| crystal | space group | case | theory | remark | result | expt. |
|---|---|---|---|---|---|---|
| Sr2BiNbO6 | Pmm2 | on the lattice of Ba2BiNbO6 | PBE0@PBE | - | theoretical smallest direct gap 3.946 eV | - |
| InAlN2 | P3m1 | -2% biaxial strain in the (10-10) plane | DFT-LDA | - | energy relative to the unstrained cell 10.28 meV/atom; mean in-plane stress, positive in tension -6.607 GPa | - |
| HfN | F-43m | +2% biaxial strain in the (110) plane, other dimensions held | PET-MAD-S 1.6 (machine-learned potential) | - | energy relative to the unstrained cell 15.43 meV/atom; mean in-plane stress, positive in tension 8.042 GPa | - |
| Al2Ga4P3Sb3 | No. 25 | - | PBE+D3(BJ) | doubtful: the gap is so narrow that the bands may be inverted | hole mass (harmonic mean over directions) 0.104 m_e | - |
| α-GaPO4 | No. 152 | - | GGA-PBE | - | theoretical band gap 4.26 eV | band gap = 7.1 eV |
| MnCa3O4 | No. 123 | - | GGA-PBEsol | not the ground state | elastic constant C33 235.6 GPa; elastic constant C44 76.06 GPa; largest spin moment on one atom 4.115 μB; Poisson's ratio (Hill average) 0.241; longitudinal speed of sound in a polycrystal 7.612 km/s; transverse speed of sound in a polycrystal 4.447 km/s | - |
| ordered Ge0.25Si0.75 | No. 156 | ε_biax = -1% in the (10-10) plane | PET-OMat-S (machine-learned potential) | - | energy relative to the unstrained cell 2.520 meV/atom; mean in-plane stress, positive in tension -1.898 GPa | - |
| Ga2In2P3As | No. 160 | uniaxial strain ∥ [0001]: +3% | r²SCAN | - | mean electron effective mass 0.06 electron masses | - |
| CaAg4Cd2Sn | R-3m | - | PET-OMAD-S (machine-learned potential) | - | volume 20.1 Å³ per atom | - |
| PbCdSnTe4 | R3m | -4.5% uniaxial strain along [0001], other dimensions held | GGA-PBE | - | density of states within about 0.2 eV of the Fermi level 0.510 states/eV per atom | - |
| IrCo2Si6 | No. 164 | - | PET-OMat-S (machine-learned potential) | without LO-TO splitting | highest zone-center phonon frequency 360 cm⁻¹ | - |
| Bi2Na3 | No. 15 | uniaxial strain ∥ [100]: +2.4% | SevenNet-l3i5 (machine-learned potential) | - | volume 31.9 Å³ per atom | - |
| InTi6Sb | No. 187 | under an applied pressure of 7.5 GPa | WC | - | density of states within about 0.2 eV of the Fermi level 1.042 states/eV per atom | - |
| cubic perovskite SnBaO3 | - | uniaxial strain ∥ [110]: -1.5% | GGA-PBEsol | - | density 7.259 g/cm³; mean distance to the nearest neighbour 2.218 Å; shortest distance from O to its first shell of neighbours 2.050 Å; longest distance from O to its first shell of neighbours 2.069 Å; mean transverse strain 0.364 % | unstrained SnBaO3 (cubic, Pm-3m): density = 7.24 g/cm³ (298 K) |
| Sc4YN5 | No. 166 | ε_biax = +0.8% in the (10-10) plane | GGA-PBEsol | - | lattice constant a 3.212 Å; lattice constant c 39.69 Å; density 4.731 g/cm³; mean distance to the nearest neighbour 2.263 Å; shortest distance from Y to its first shell of neighbours 2.359 Å; longest distance from Y to its first shell of neighbours 2.366 Å | - |
| Cu6MoNb | No. 187 | under an applied pressure of 4 GPa | GGA-PBEsol | - | density of states within about 0.2 eV of the Fermi level 0.870 states/eV per atom | - |
| Cd4S2SeTe | No. 25 | under an applied pressure of 3 GPa | rev-vdW-DF2 | - | density of states within about 0.2 eV of the Fermi level 0.170 states/eV per atom | - |
| PbGe9 | No. 44 | uniaxial strain ∥ [100]: -1.5% | PET-OMAD-S (machine-learned potential) | - | energy relative to the unstrained cell 1.440 meV/atom; uniaxial stress, positive in tension -1.242 GPa | - |
| PtVSe4 | No. 10 | under an applied pressure of 6 GPa | GGA-PBEsol | - | volume 18.4 Å³ per atom | - |
| PbGe5C2 | P3m1 | - | optB88-vdW | - | volume 21.8 Å³ per atom | - |
| Cd2Sn2SSe3 | R3m | +1% biaxial strain in the (10-10) plane | DFT-LDA | - | theoretical band gap 0.00 eV | - |
| gamma-SnF2 | No. 92 | (001) in-plane biaxial strain of +2%, no out-of-plane cell relaxation | LAK | - | energy relative to the unstrained cell 1.344 meV/atom; mean in-plane stress, positive in tension 1.023 GPa | - |
| MoP | No. 187 | - | GGA-PBE | - | bulk modulus 219 GPa | bulk modulus = 213 GPa (WC-type hexagonal, powder, 300 K, high-pressure synchrotron XRD) |
| TiSi3Ge4 | No. 215 | - | SevenNet-0 (machine-learned potential) | - | lowest optical phonon at the zone centre (negative if imaginary) 51.44 cm⁻¹ | - |
| GaCr2C MAX phase | No. 194 | uniaxial strain ∥ [1-100]: +3% | GGA-PBEsol | - | volume 11.0 Å³ per atom | - |
| Ba4MnOs2O12 | R3m | - | PBE+U | - | volume 14.9 Å³ per atom | - |
| Ca3SSe2 | No. 187 | ordered P-6m2 structure with 25% unlike-atom pairs | GGA-PBE | - | volume 25.7 Å³ per atom | - |
| Al2GaB3As6 | No. 156 | - | GGA-PBEsol | without LO-TO splitting | highest zone-center phonon frequency 638 cm⁻¹ | - |
| In2GaBSb4 | No. 6 | - | GGA-PBE | - | density of states within about 0.2 eV of the Fermi level 0.134 states/eV per atom | - |
| ZnCd3SeTe3 | No. 160 | under an applied pressure of 0.5 GPa | GGA-PBEsol | - | hole mass (harmonic mean over directions) 0.144 m_e | - |
| KGe3P3 | No. 26 | ε_biax = +2.4% in the (001) plane | DFT-LDA | - | volume 24.5 Å³ per atom | - |
| Cu2Sb-type MnAlGe | P4/nmm | -3% uniaxial strain along [001], other dimensions held | GGA-PBEsol | - | mean distance to the nearest neighbour 2.462 Å; shortest distance from Al to its first shell of neighbours 2.460 Å; longest distance from Al to its first shell of neighbours 2.723 Å | - |